Computed values

Calculations on Ag1 Ba4 Se3 (Pmmm) with r2SCAN+rVV10 yield a local magnetic moment on Ag of 0.04 Bohr magnetons.
Calculations on Cl6 H1 Pu1 Rb2 (P-1) with r2SCAN+rVV10 yield a local magnetic moment on Pu of 4.70 Bohr magnetons.
Calculations on Cr1 Mn3 V2 (P4/mmm) with r2SCAN yield a local magnetic moment on V of -2.10 Bohr magnetons and a local magnetic moment on Cr of -2.98 Bohr magnetons.
Calculations on Cu1 Np1 Pb2 S5 (Cmc21) with r2SCAN yield a local magnetic moment on Cu of -0.18 Bohr magnetons and a local magnetic moment on Np of 2.56 Bohr magnetons.
With r2SCAN+U, we obtain for Cl6 Co1 Pu1 Rb1 (P312) a local magnetic moment on Co of -2.69 Bohr magnetons, a local magnetic moment on Pu of 4.72 Bohr magnetons and a local magnetic moment on Cl of -0.05 Bohr magnetons.
Calculations on F8 Ra2 U1 (C2/m) with r2SCAN+U yield a local magnetic moment on U of 1.67 Bohr magnetons.
Calculations on Ge1 N2 Sn1 V4 (P-6m2) with r2SCAN yield a local magnetic moment on Sn of -0.05 Bohr magnetons and a local magnetic moment on Ge of 0.06 Bohr magnetons.
Calculations on Mg2ZrFeRh4 (P4/mmm) with r2SCAN yield a local magnetic moment on Zr of -0.12 Bohr magnetons, a local magnetic moment on Fe of 3.48 Bohr magnetons and a local magnetic moment on Rh of 0.35 Bohr magnetons.
Calculations on Fe4 Mn1 Pd15 (P4/mmm) with r2SCAN yield a local magnetic moment on Mn of 4.14 Bohr magnetons.
With r2SCAN, we obtain for Fe4 Hf1 Sc1 (F-43m) a local magnetic moment on Sc of -0.64 Bohr magnetons, a local magnetic moment on Hf of -0.71 Bohr magnetons and a local magnetic moment on Fe of 2.48 Bohr magnetons.
With r2SCAN, we obtain for Ni1 Pd1 (Cmcm) a local magnetic moment on Ni of 0.95 Bohr magnetons and a local magnetic moment on Pd of 0.24 Bohr magnetons.
With r2SCAN, we obtain for NbFe3 (Fm-3m) a local magnetic moment on Nb of -0.65 Bohr magnetons.
With r2SCAN, we obtain for SrNi5 (P6/mmm) a local magnetic moment on Sr of -0.05 Bohr magnetons.
With r2SCAN, we obtain for Ba1 H2 Pb1 Pt1 (P63/mmc) a local magnetic moment on Ba of 0.04 Bohr magnetons, a local magnetic moment on Pt of 0.05 Bohr magnetons and a local magnetic moment on Pb of 0.12 Bohr magnetons.
With r2SCAN, we obtain for Cu1 F8 Sr2 (C2/m) a local magnetic moment on Cu of 0.24 Bohr magnetons.
Calculations on Cr1 Li2 S4 Ti1 (P2/m) with r2SCAN yield a local magnetic moment on Cr of 2.66 Bohr magnetons and a local magnetic moment on Ti of -0.69 Bohr magnetons.
With r2SCAN, we obtain for Al1 Bi1 O6 Rh1 (P-31c) a local magnetic moment on Rh of 0.45 Bohr magnetons and a local magnetic moment on O of 0.07 Bohr magnetons.
Calculations on Cs3Pu3SbSe8 (R-3m) with r2SCAN+rVV10 yield a local magnetic moment on Pu of 4.62 Bohr magnetons.
Calculations on Ca1 Fe1 O10 Si4 (P4/ncc) with r2SCAN+U yield a local magnetic moment on Fe of 3.45 Bohr magnetons.
Calculations on O6 Pu2 Tl1 (P-31m) with r2SCAN yield a local magnetic moment on O of -0.09 Bohr magnetons.
With r2SCAN+U, we obtain for F7 Li4 Ti1 (Imm2) a local magnetic moment on Ti of 0.74 Bohr magnetons.
Calculations on Fe1 O12 Ru2 Sr6 (C2/m) with r2SCAN+U yield a local magnetic moment on Fe of 3.91 Bohr magnetons and a local magnetic moment on Ru of 1.38 Bohr magnetons.
Calculations on HfTiCoRh (F-43m) with r2SCAN yield a local magnetic moment on Hf of -0.07 Bohr magnetons, a local magnetic moment on Ti of 0.11 Bohr magnetons, a local magnetic moment on Co of 1.57 Bohr magnetons and a local magnetic moment on Rh of 0.33 Bohr magnetons.
Calculations on CdMnBr4 (R-3m) with r2SCAN+U+rVV10 yield a local magnetic moment on Mn of 4.58 Bohr magnetons.
Calculations on Ba3FeO5 (Fmmm) with r2SCAN+U yield a local magnetic moment on Fe of 3.16 Bohr magnetons.
With r2SCAN, we obtain for Ga5 Mn1 Rh4 (P4/mmm) a local magnetic moment on Mn of 3.28 Bohr magnetons.
With r2SCAN, we obtain for Co5 Fe1 Ga2 (I4/mmm) a local magnetic moment on Fe of 3.04 Bohr magnetons and a local magnetic moment on Ga of -0.05 Bohr magnetons.
Calculations on Ni1 O6 Os1 Pb1 (P312) with r2SCAN+U yield a local magnetic moment on Ni of 1.62 Bohr magnetons, a local magnetic moment on Os of 0.03 Bohr magnetons and a local magnetic moment on O of 0.04 Bohr magnetons.
With r2SCAN, we obtain for V10Ge6C (P-31m) a local magnetic moment on C of -0.04 Bohr magnetons.
With r2SCAN, we obtain for RbReF6 (R-3m) a local magnetic moment on Re of 0.91 Bohr magnetons and a local magnetic moment on F of 0.06 Bohr magnetons.
Calculations on Mn1 Ru6 V5 (Cmmm) with r2SCAN yield a local magnetic moment on Mn of 3.74 Bohr magnetons.
Calculations on β-Mn2V2O7 (C2/m) with r2SCAN+U yield a local magnetic moment on Mn of 4.14 Bohr magnetons and a local magnetic moment on V of 0.20 Bohr magnetons. Experiment gives Mn2V2O7 (alpha, triclinic, P-1) an ordered moment of 5.19 μB (single crystal, for Mn, 4 K, single-crystal neutron diffraction refinement).